Calculated properties

* cinnabar HgTe (P3121): r2SCAN+rVV10 atomic volume 31 A^3/atom; vs experiment: HgTe (F-43m): volume = 33.70 Å³/atom (diffraction)
* Si (P-3m1): r2SCAN meta-GGA atomic volume 20 A^3/atom; vs experiment: volume = 23.58 Å³/atom (diffraction)
* Rb2NaLiCa4I12 (P21/c): r2SCAN+rVV10 atomic volume 40 A^3/atom
* CsPb26Se26F (Fm-3m): HSEsol atomic volume 28 A^3/atom
* Sn32GeS7F48 (R3): optB86b-vdW atomic volume 19 A^3/atom
* NiRh3Pt2 (P4/mmm): r2SCAN meta-GGA atomic volume 14 A^3/atom
* PaB2C (R-3m): r2SCAN meta-GGA atomic volume 11 A^3/atom
* Ta7TlTe2 (P4/mmm): r2SCAN+rVV10 atomic volume 21 A^3/atom
* Sc2Hf5Ti2N10 (C2/m): r2SCAN meta-GGA atomic volume 12 A^3/atom
* NaInTe2 (R-3m): r2SCAN+rVV10 atomic volume 30 A^3/atom; vs experiment: NaInTe2 (I4/mcm): volume = 31.53 Å³/atom (diffraction)
* Mn4AlSnBi3 (Cm): r2SCAN meta-GGA atomic volume 23 A^3/atom
* wurtzite MgSe: HSE06+D3 atomic volume 25 A^3/atom